DFT results

| Formula | Symmetry | Case | Theory | Remark | Result | experiment |
|---|---|---|---|---|---|---|
| intermetallic Zr2Al3 | Fdd2 | - | r2SCAN | - | formation energy -0.57 eV per atom | formation enthalpy = -298 kJ/mol (orthorhombic Al3Zr2 type (oF40), 298 K, solution calorimetry in liquid Al) |
| intermetallic TaNi6Ga(111) | P4/mmm | treated as non-magnetic | PBEsol | - | work function 4.78 eV | - |
| titanium vanadium germanide (Ti3V3Ge5) | C2/m | (001) surface plane | r2SCAN | - | surface energy 1.77 J/m² | - |
| potassium bismuth niobium oxide (KBi5Nb4O18) | Cm | - | G0W0@r2SCAN | - | calculated band gap by G0W0 4.24 eV | - |
| ordered BeGeAs1.5P0.5 | C2 | - | a fit to the RPA's screening (on r2SCAN's bands) | - | inverse range of the screening 1.24 Å⁻¹ | - |
| scandium platinum antimonide (Sc2Pt9Sb) | P4/mmm | (112) surface plane | r2SCAN+rVV10 | - | surface energy 2.05 J/m² | - |
| aragonite-type lanthanum orthoborate | - | - | HSE06 (on a learned potential's structures, which DFT didn't relax again where its forces were small, with any size correction from that potential's own relaxations, and in HSE06's lattice) | here with no correction for the supercell's size | migration barrier for O by vacancies in all three directions, by HSE06 1.38 eV | - |
| ruthenium diselenide | Pnnm | - | HSE06 | - | calculated least direct gap 1.98 eV; calculated band gap with spin-orbit coupling 1.36 eV | RuSe2 (Pa-3): band gap = 0.9 eV |
| intermetallic HfTi6Mn2 | C2/m | - | r2SCAN | - | bulk modulus 135 GPa | - |
| Sr24Sn3CO32 | Pm-3m | - | r2SCANh | - | calculated band gap 2.45 eV | - |
| calcite-type ferric borate | - | - | r2SCAN | - | shear modulus 102 GPa; Young's modulus 260 GPa | shear modulus = 115.1 GPa (trigonal, 298 K, Hill average from measured single-crystal stiffnesses, Brillouin scattering) |
| Ti9C2N4 | P-3c1 | - | r2SCAN | - | mean energy of a set of vacancies 2.37 eV | - |
| platinum bismuth antimonide (PtBiSb) | P213 | (100) surface plane | r2SCAN+rVV10 | - | work function 4.54 eV | - |
| intermetallic V6Fe7 | R-3m | dilute solid solution of niobium | r2SCAN | - | heat of solution of Nb -0.22 eV; heat of solution of Nb at saturation -0.15 eV; change of volume by one atom of Nb 3.6 Å³ | - |
| intermetallic ZrAuZn4(0001) | P6/mmm | - | r2SCAN | - | adsorption energy of whole NH3 in r2SCAN -0.68 eV | - |
| perovskite InCrO3 | - | - | r2SCAN+U+rVV10, without spin-orbit coupling, averaged at 300 K, over all directions | - | mean hole mass 3.53 mₑ | - |
| zirconium antimonide (Zr4Sb3) | I-43d | (100) surface plane | r2SCAN | - | surface energy 1.19 J/m² | - |
| K2S3 | Cmc21 | - | r2SCAN+rVV10 | - | mean surface energy of the equilibrium shape 0.32 J/m² | - |
| MgGeBr4 | P2/m | - | r2SCAN+rVV10 | - | net magnetic moment 0.00 μB per atom | - |
| calcium copper silicide (CaCu2Si) | Pnma | - | r2SCAN | - | formation energy -0.30 eV per atom | - |
| silver ruthenium fluoride (AgRuF7) | P21/c | - | r2SCAN+rVV10 | - | net magnetic moment 0.00 μB per atom | - |
| titanium arsenide (Ti4As3) | I-43d | (100) surface plane | r2SCAN | - | surface energy 1.30 J/m² | - |
| La3Mg7In4 | C2/m | - | r2SCAN+rVV10 | - | density 4.75 g/cm³; energy above competing phases 12 meV/atom; cohesive energy 2.96 eV/atom; states at Fermi level 0.35 per eV per atom | - |
| TiGaGe | Cmcm | - | r2SCAN | - | bulk modulus 116 GPa | - |
| intermetallic NaPt4Ga2 | P42/mnm | - | r2SCAN | - | bulk modulus 151 GPa | - |
| MgHg3S4 | P-43m | interstitial Zn | a hydrogen-like model (on r2SCAN+rVV10's band mass) | a hydrogen-like estimate | defect's donor level by DD-RSH-CAM, below the conduction-band bottom 0.01 eV; defect's deepest level by DD-RSH-CAM, from the nearer band edge 0.02 eV | - |
| terbium nickel arsenide (TbNi4As2) | P42/mnm | - | r2SCAN | - | bulk modulus 161 GPa | - |
| Al72O71N24Se | Cm | - | r2SCAN | - | net magnetic moment 0.00 μB per atom | - |
| Er2GeO5 | C2/c | - | HSE06 | 4f moments left out | net magnetic moment 0.00 μB per atom | - |
| SrLaO2(O2) | Cm | - | r2SCAN+rVV10 | the magnetic order is undecided | net magnetic moment 0.17 μB per atom | - |
| PbGa2O4 | Ama2 | (100) surface | r2SCAN | - | surface energy 0.84 J/m² | - |
| calcium monophosphide(11-20) | P-62m | - | r2SCAN+rVV10 | from the mean of two faces 0.5 eV apart | semilocal electron affinity 1.16 eV; semilocal ionisation energy 1.75 eV | - |